formula; symmetry; system; method; remark; result; experimental value
Hf2CSn; R-3m; Y substituting for Hf, 1 in 14; MACE-MPA-0 (machine-learned potential); -; substitutional energy 0.80 eV; -
BiRh₄Sb₃Sr₂; C222; -; SG4; -; D(E) averaged from about 0.4 eV below to about 0.4 eV above EF 0.668 states/eV per atom; -
InMoO₄; P2₁/c; -; DFT-PBEsol; -; average volume per atom 11.9 Å3/atom; -
HfSe₄Ti; C2/m; -; r2SCAN+D3(BJ); -; average volume per atom 23.5 Å3/atom; -
Ru3Pt2; I4/mmm; Ga substituting for Pt, 1 in 10; vdW-DF3-opt1; -; D(E) averaged from about 0.4 eV below to about 0.4 eV above EF 1.071 states/eV per atom; -
LuPd₆Sc₃Y₂; Immm; -; vdW-DF2; -; D(E) averaged from about 0.4 eV below to about 0.4 eV above EF 0.796 states/eV per atom; -
Ga₄IrNi₃Y₂; C222; Pt_Ni center (4-fold site), 1 in every 9 substituted; DFT-r2SCAN; -; substitutional energy -1.13 eV; -
HfMgSn₂; R-3m; -; MS-PBEl; doubtful: it includes the strain energy of another functional's geometry; enthalpy of formation -0.22 eV/atom; -
chalcopyrite copper aluminum selenide; I-42d; -; DFT-HSE06; -; "theoretical maximum gap around the Fermi energy 2.284 eV; theoretical energy of the lowest unoccupied state relative to the highest occupied state 2.284 eV"; band gap = 2.7 eV
Sc5Co; C2/m; (100) surface, 5.1 Å film; PBEsol+DMFT; -; "largest screened d-shell local moment in the paramagnetic phase 0.212 Bohr magnetons; instantaneous d-shell moment (maximum over sites) 1.446 Bohr magnetons; quasi-particle mass in units of the bare band mass 1.053"; -
AgVZr; P4/nmm; W_V center, 1 in every 8 substituted; DFT (LDA); doubtful: it includes the strain energy of another functional's geometry; substitutional energy -0.07 eV; -
Co₈Ir; I4/mmm; (001) slab, 7.0 Å slab; BEEF-vdW; -; "D(E) averaged from about 0.2 eV below to about 0.2 eV above EF 1.193 states/eV per atom; spin polarisation in the vicinity of the Fermi level -63.25 %; largest local spin magnetic moment μ_spin 1.834 Bohr magnetons"; -
I₆Na₂Tc; R-3; Se_I center, 1 in every 24 substituted; rVV10; -; D(E) averaged from about 0.4 eV below to about 0.4 eV above EF 0.774 states/eV per atom; -
Co₃Zn; P-6m2; (11-20) slab, 6.3 Å slab; r2SCAN+rVV10; -; net spin moment 1.34 μB per atom; -
CoSi₂Zr₆; P31m; Zn_Co center, 1 in every 6 substituted; DFT-HSE06; -; substitutional energy -0.46 eV; -
AgPtScZn; -; (110) thin film, around 9 angstroms thick, outermost silver swapped out for cadmium; DFT-HSE06; -; theoretical band gap 0.00 eV; -
Cu₃MoPt₆W₂; Cmmm; -; AM05; doubtful: it includes the strain energy of another functional's geometry; enthalpy of formation -0.28 eV/atom; -
Pb4Sn2Se3Te3; P1; neutral Pb vacancy (site 4 of 4), 24-atom cell, from the pure elements; vdW-DF3-opt1; doubtful: it includes the strain energy of another functional's geometry; ΔEf 1.85 eV; -
Al₆AuBa; P4/mmm; neutral V_Al center (5-fold site), supercell size: 32 atoms, reference: pure elements; DFT-r2SCAN; -; ΔEf 1.51 eV; -
AgCuIn₂Te₄; I-42m; (100) slab, 9.5 Å slab; DFT-HSE06; -; electron affinity (EA) 4.65 eV; -
F₄O₂Rb₂Te; I4/m; (101) slab, 15.3 Å slab; DFT-r2SCAN; -; valence band maximum below the vacuum level 6.68 eV; -
titanium digermanide; P6₂22; -; DFT-HSE06; -; theoretical band gap 0.00 eV; TiGe2 (Fddd): band gap = 0 eV (metallic, no gap)
In₃RuY₂; P6₃/mmc; (10-10) slab, 5.0 Å slab; DFT (LDA); -; work function Φ 3.55 eV; -
BiSb₂Te₄; R-3m; two-dimensional (2D) nanosheet, 1-layer-thick film; DFT (LDA); -; work function Φ 4.49 eV; -
ZrTe; P4/nmm; -; r2SCAN+D3(BJ); -; average volume per atom 25.1 Å3/atom; ZrTe (P-6m2): volume = 23.68 Å³/atom (diffraction)
F₆GaY; Fm-3m; -; BLYP; doubtful: it includes the strain energy of another functional's geometry; enthalpy of formation -3.52 eV/atom; -
IrLi₂Mg; P-43m; Ca_Mg center (next to 4 Ir, 4 Li and 6 Mg), 1 in every 8 substituted; r2SCAN-L; -; D(E) averaged from about 0.4 eV below to about 0.4 eV above EF 0.334 states/eV per atom; -
AsGaIn₃P₃; Pm; -; DFT-PBEsol; doubtful: the gap is so narrow that the bands may be inverted; me* 0.03 m_e; -
Au₆MgZr; C2/m; -; DFT-r2SCAN; -; "unit-cell edge length a 9.131 Å; unit-cell parameter b 4.207 Å; unit-cell parameter c 8.341 Å"; -
Rh8AlGa7; R3; -; DFT-PBEsol; -; average volume per atom 13.8 Å3/atom; -
Mo₅Nb₆Ru; Immm; (001) slab, 20.3 Å slab; DFT-HSE06; -; theoretical band gap 0.00 eV; -
SbSiTi; -; (100) thin film, ≈9-Å-thick layer with the outermost Ti substituted by V, indices in the ordered crystal's lattice basis; DFT-HSE06; -; theoretical band gap 0.00 eV; -